formula, symmetry, system, functional, remark, result, measured
Ca-Pd-Cu compound Ca2PdCu, P2_1/m, -, r2SCAN, -, "root mean square Fermi velocity 6.37 10⁵ m/s; a-axis plasma energy ħω_p 3.47 eV; Drude plasma frequency for E ∥ b 5.04 eV; ωp,c 4.03 eV", -
PbIn2O5 (lead indium oxide), Cmcm, -, r2SCAN, -, shear elastic modulus 44 GPa; Young's modulus (Y) 119 GPa, -
Bi8Se3 (bismuth selenide), R-3m, -, r2SCAN+rVV10, -, atomic volume 32.3 A^3/atom, -
SrBi2O4 (strontium bismuth oxide), C2/m, -, an optimally tuned hybrid (PBE-based), -, tuned SR EXX fraction 23.2 %; spatial spread of the Wannier orbital on which the hybrid functional is tuned 1.28 Å², -
MnP-type tungsten phosphide, -, -, r2SCAN, -, atomic volume 14.5 A^3/atom, volume 14.39 Å³/atom (diffraction)
Mg30NbVO32, P4/mmm, -, r2SCAN+U, -, magnetization M 0.00 μB per atom, -
Sr3Al2Ge4 (strontium aluminum germanide), C2/m, -, r2SCAN, -, compression modulus 51 GPa, -
Y2O2Te, C2/c, temperature: 300, r2SCAN, -, "maximum directional lattice thermal conductivity at 300 K from the Boltzmann transport equation with r2SCAN 6.83 W/m·K; average lattice thermal conductivity κL at 300 K without isotope scattering (Boltzmann transport equation, r2SCAN) 5.23 W/m·K; Γ_4ph/Γ_total of heat-carrying phonons at 300 K (r2SCAN, BTE) 7.3 %; phonon mean free path at 50% cumulative lattice thermal conductivity at 300 K (BTE, r2SCAN) 8.7 nm; lattice thermal conductivity along the a axis at 300 K from the Boltzmann transport equation with r2SCAN 2.81 W/m·K; lattice contribution to the thermal conductivity along b at 300 K (Boltzmann transport, r2SCAN meta-GGA) 6.83 W/m·K", -
Nb2V3Si4 (niobium vanadium silicide), P2_1/c, -, r2SCAN, -, atomic volume 13.9 A^3/atom, -
TmZnSn2, P4/nmm, -, r2SCAN, -, middle principal plasma frequency normalised by the highest 1; flat-surface solar absorptance 38 %; luminous transmittance in daylight (10 nm film) 16 %; plasmonic figure of merit −ε′/ε″ at 800 nm 0.00; reflectance at 800 nm 52 %; 800 nm reflectivity contrast between light polarizations 1 points, -
chalcopyrite MgSnP2, -, -, r2SCAN+rVV10, -, crystal density 3.44 g/cm^3; signed distance to the hull of all other phases (positive above) -3 meV/atom; cohesive energy (E_coh) 3.50 eV/atom, -
SiSe (silicon monoselenide), Pnma, -, r2SCAN+D4, -, E_f 0.01 eV/atom, -
Sm-Zr-Sn compound SmZrSn, P4/nmm, -, r2SCAN, 4f moments left out, largest atom-resolved magnetic moment 0.53 μ_B; μ0M 0.05 T; absolute spin polarisation at the Fermi level 39 %; energy of the lowest non-ferromagnetic order relative to the ferromagnetic state -5 meV per magnetic atom, -
Mg6TiO8 (magnesium titanium oxide), Fm-3m, -, HSE06, -, "lattice thermal conductivity (LTC) along the highest-LTC direction, HSE06-BTE, 300 K 11.57 W/m·K", -
Y7Cu2Te2 (yttrium copper telluride), Imm2, -, r2SCAN+rVV10, the magnetic order is undecided, largest atom-resolved magnetic moment 0.16 μ_B; μ0M 0.00 T; absolute spin polarisation at the Fermi level 0.00 %; energy of the lowest non-ferromagnetic order relative to the ferromagnetic state -1 meV per magnetic atom, -
mikasaite (ferric sulfate), -, (01-12) surface, r2SCAN+U, -, ionization potential 8.83 eV, -